Simulation summary

- Co2NiSi6 in P-3m1: DFT-LDA V/N 12.4 Å3/atom
- matlockite-type BiOBr: PBE+D3(BJ) average ε_∞ 6.722, polarization-averaged long-wavelength refractive index 2.593, signed birefringence (n_ε − n_ω) -0.382; vs lab value: BiOBr (layered BiOBr, P4/nmm): refractive index 2.2 (nanostructure, at 1550 nm, in the basal plane, spectral ellipsometry)
- Al2NP in P3m1, (11-20) surface plane, 3.5 Å thick film: HSE06 hybrid DFT calculated energy band gap 3.57 eV
- ordered Na3OBr0.25Cl0.25I0.5 in I4/mmm: DFT (PBE) V/N 20.2 Å3/atom